Calculated properties

Q: What does r2SCAN+rVV10 give for Cs₂NiSe₄ (C2/m)?
A: The density is 4.76 g/cm³, the energy above competing phases is 12 meV/atom and the cohesive energy is 3.29 eV/atom.

Task: estimate the r2SCAN+rVV10 result for Li₂CdBr₄ (I4̄2m).
Answer: energy of formation -1.39 eV/atom

Q: What does r2SCAN give for ZrBeSi (P6₃/mmc)?
A: The phonon-limited resistivity at 300 K along the best direction in r2SCAN is 13.72 μΩ cm, the ratio of the highest to the lowest resistivity by direction in r2SCAN is 1.09, the phonon-limited resistivity at 77 K by Ziman's formula in r2SCAN is 1.23 μΩ cm, the rise of the phonon-limited resistivity with temperature at 300 K is 0.436 % per K, the Drude lifetime of the electrons at 300 K in r2SCAN is 49.5 fs and the plasma energy in r2SCAN is 2.61 eV.

Q: What does PBEsol give for LiScIrGe (F4̄3m)?
A: The energy of formation is -0.71 eV/atom.

Q: What does PBEsol give for CeThO4 (I41/amd) (temperature: 300)?
A: The lattice thermal conductivity in its best direction at 300 K by the Boltzmann equation in PBEsol is 10.15 W/(m K), the lattice thermal conductivity in its worst direction at 300 K by the Boltzmann equation in PBEsol is 9.97 W/(m K), the ratio of the best direction's lattice thermal conductivity to the worst's at 300 K by the Boltzmann equation in PBEsol is 1.02, the mean lattice thermal conductivity with one isotope of each element at 300 K by the Boltzmann equation in PBEsol is 10.04 W/(m K), the mean width of the phonons, as a share of their frequency, at 300 K by the Boltzmann equation in PBEsol is 2.1 % and the share of the lattice thermal conductivity that is tunnelling between modes at 300 K by the Boltzmann equation in PBEsol is 7 %.

Q: What does PBE give for LiRuIn₂ (Fm3̄m)?
A: The volume is 17.3 Å³/atom.
As measured, it has a volume of 16.69 Å³/atom (diffraction).

Q: What does r2SCAN give for CsBi2CuS4 (Cmc21)?
A: The electronic permittivity is 10.74.

Q: What does r2SCAN+rVV10 give for high-pressure delta-vanadium(V) oxide?
A: The volume is 10.1 Å³/atom.
Measurements on V2O5 (Pmmn) find a volume of 12.80 Å³/atom (292 K, diffraction).

Q: What does r2SCAN+D4 give for LiBr(ClO2) (C2/m)?
A: The static permittivity is 5.7.

Q: What does r2SCAN give for LiAl2VN4 (Pmn21)?
A: The volume is 10.7 Å³/atom.

Task: estimate the the Bethe-Salpeter equation (on r2SCAN's bands, from G0W0's gap) result for RbYO₂ (R3̄m) (gap: G0W0).
Answer: calculated photon energy of the first bright exciton (counted from G0W0's gap) 5.58 eV

Q: What does optB86b-vdW give for PbHSeBr (C2/m)?
A: The energy of formation is -0.44 eV/atom.

Task: estimate the HSE06 result for SrYInTe3 (C2/m).
Answer: volume 34.9 Å³/atom

Task: estimate the PBEsol result for D023-ZrGa₃.
Answer: phonon-limited resistivity at 300 K 12.1 μΩ cm

Q: What does r2SCAN give for ZrTaWTc₃ (P3m1)?
A: The energy of formation is -0.38 eV/atom.

Task: estimate the an independent-particle absorption spectrum (r2SCAN+rVV10, shifted to HSE06's gap) result for RbBr₂Cl (Pnma).
Answer: birefringence at 589 nm 0.834, refractive index at 589 nm 2.14 and calculated height of the onset of absorption above the band gap 0.06 eV

Task: estimate the r2SCAN result for CaBeAl₃ (I4mm).
Answer: volume 18.3 Å³/atom

Q: What does r2SCAN give for Zr₅Pb₃Sb (P6₃/mcm)?
A: The density is 9.57 g/cm³, the energy above competing phases is -2 meV/atom, the cohesive energy is 4.88 eV/atom and the states at Fermi level is 0.41 per eV per atom.

Task: estimate the HSE06 with spin-orbit coupling result for GaOI (Pca2₁).
Answer: excess of the least direct gap over the band gap by HSE06 with spin-orbit coupling 0.00 eV and narrowing of HSE06's band gap by spin-orbit coupling 0.23 eV

Task: estimate the r2SCAN+rVV10 result for LuTe₂ (P4/nmm).
Answer: width of the hyperbolic range of photon energy 1.27 eV, chroma C* 12, lightness L* 59, redness a* 7, yellowness b* -11 and least plasma energy over polarisations 0.29 eV

Task: estimate the r2SCAN+rVV10 result for SrAs (P-62m).
Answer: energy of formation -1.30 eV/atom

Task: estimate the r2SCAN+rVV10 result for SrRhN (P4₂/mmc).
Answer: density 6.22 g/cm³, energy above competing phases -167 meV/atom, cohesive energy 4.86 eV/atom and states at Fermi level 0.36 per eV per atom

Task: estimate the r2SCAN+rVV10 result for Th3Pa2Sb4 (P63/mcm) (remark: the magnetic order is undecided).
Answer: net moment 0.00 μB/atom

Task: estimate the r2SCAN result for Zr₂CoH₅ (P4/ncc).
Answer: net moment 0.16 μB/atom

Q: What does r2SCAN give for BaHgO₂ (R3̄m)?
A: The density is 6.44 g/cm³, the energy above competing phases is -171 meV/atom and the cohesive energy is 3.82 eV/atom.

Task: estimate the r2SCAN+rVV10 result for Y₄C₂I₅ (C2/m).
Answer: density 5.39 g/cm³, energy above competing phases 22 meV/atom, cohesive energy 4.90 eV/atom and states at Fermi level 0.16 per eV per atom

Q: What does r2SCAN give for KSn₂ (P6₃/mmc)?
A: The plasma energy in r2SCAN is 5.11 eV, the resistivity at 300 K of a square wire 8 nm wide in r2SCAN is 54.1 μΩ cm, the phonon-limited resistivity at 77 K by Ziman's formula is 9.47 μΩ cm, the rise of the phonon-limited resistivity with temperature at 300 K in r2SCAN is 0.34 % per K, the Drude lifetime of the electrons at 300 K in r2SCAN is 4.5 fs and the ratio of the highest to the lowest resistivity by direction in r2SCAN is 1.17.

Q: What does HSE06 give for zinc iodate (P2₁)?
A: The calculated band gap is 4.75 eV.
In experiments on it, the optical gap is 3.9 eV (at room temperature, by optical absorption).

Q: What does r2SCAN give for Cs2PdF6 (Fm-3m)?
A: The density is 4.42 g/cm³, the energy above competing phases is -70 meV/atom and the cohesive energy is 3.55 eV/atom.

Q: What does linear response in r2SCAN give for CoCuBe2 (P4/mmm)?
A: The electron-phonon coupling λ is 0.17.

Q: What does r2SCAN+rVV10 give for BaPtP (P6̄m2)?
A: The energy of formation is -1.18 eV/atom.

Q: What does PBEsol give for TiN (P63/mmc)?
A: The logarithmic mean energy of the phonons that couple is 39.2 meV, the London penetration depth without defects is 50 nm, the coherence length without defects is 102 nm, the spread of the superconducting gap over the Fermi surface is 37 % and the product of λ and the phonons' mean square energy is 1129 meV².